DFT results

Crystal & Space group & System & Method & Remark & Calculated band gap [eV] & experimental value \\
\hline
3C-carborundum & F-43m, No. 216 & (110)-oriented surface, 13.9 Å film with H-terminated surfaces & HSE06@PBE & - & 2.61 & bulk SiC (3C, F-43m): band gap = 2.2 eV (bulk) \\
PbHgTe2 & P3m1 & sheet, 2 layers & DFT (LDA) & - & 0.00 & - \\
In2GaAl2As5 & R3m & (11-20) surface, 6.3 Å film & DFT-PBE & - & 0.47 & - \\
intermetallic BaCd & Pm-3m, No. 221 & - & DFT (LDA) & - & 0.00 & - \\
ordered Ga0.5Al0.5N & P3m1, No. 156 & - & HSE06@PBE & - & 4.22 & - \\
scandium yttrium aluminum nitride (ScYAl2N4) & P3m1, No. 156 & - & PBE0 & - & 3.99 & - \\
ordered Hf0.5Zr0.5S2 & C2/m, No. 12 & two-dimensional structure, 2L & PBE0@PBE & - & 2.69 & - \\
zhangpeishanite (BaFCl) & - & (100)-oriented surface, 6.6 Å thick layer & DFT-PBE & - & 4.70 & - \\
alumotantite (aluminum orthotantalate) & - & (010)-oriented surface, 5.6 Å thick layer & DFT-PBEsol & - & 4.45 & - \\
cadmium tin sulfide (CdSnS2) & P4/mmm, No. 123 & (110)-oriented surface, 5.6 Å thick layer & DFT-PBEsol & - & 0.00 & - \\
orthorhombic germanium(II) selenide & - & two-dimensional structure, 1-layer slab & HSE06@PBE & - & 1.61 & GeSe (Pnma): band gap = 1.26 eV (nanostructure, 4 layers, diffuse reflectance) \\
niobium tetratelluride (NbTe4) & P4/mcc, No. 124 & - & DFT-PBEsol & - & 0.00 & band gap = 0 eV (metallic, no gap) \\
ordered Hf0.25Zr0.75 & P63/mmc, No. 194 & (0001)-oriented surface, 10.2 Å thick layer & DFT-PBE & - & 0.00 & - \\
BiNbS2Se2 & Pm & sheet, 2 layers & DFT (LDA) & doubtful: the gap is so narrow that the bands may be crossed or inverted & 0.14 & - \\
Ga2SbBi & R3m, No. 160 & - & DFT-PBEsol & - & 0.00 & - \\
monoclinic indium(II) selenide & - & two-dimensional structure, 1-layer slab & HSE06@PBE & - & 2.41 & InSe (R3m): band gap = 1.39 eV (nanostructure, 7 layers, 300 K, Photoluminescence) \\
CaMg2 & - & (10-10) film, about 11 Å thick, with Ba for the outermost Ca & DFT-PBEsol & - & 0.00 & - \\
SnHfS2Te2 & Pm, No. 6 & - & DFT-PBEsol & - & 0.00 & - \\
cesium rubidium tin bromide (CsRbSnBr6) & F-43m, No. 216 & - & DFT (LDA) & - & 0.78 & - \\
barium tin arsenide (Ba2SnAs2) & Cmc21, No. 36 & - & DFT (LDA) & doubtful: the gap is so narrow that the bands may be crossed or inverted & 0.03 & - \\
ordered ThAs0.25P0.75 & Im-3m, No. 229 & - & DFT-PBEsol & - & 0.00 & - \\
TiGeO4 & Cmmm, No. 65 & (010)-oriented surface, 16.1 Å thick layer & LDA+U & - & 1.29 & - \\
intermetallic TiNb2Al9 & C2/m, No. 12 & - & DFT-PBE & - & 0.00 & - \\
niobia (Nb2O5) & Pmmn, No. 59 & - & HSE06@PBE & - & 4.18 & Nb2O5 (phase not stated): band gap = 3.49 eV \\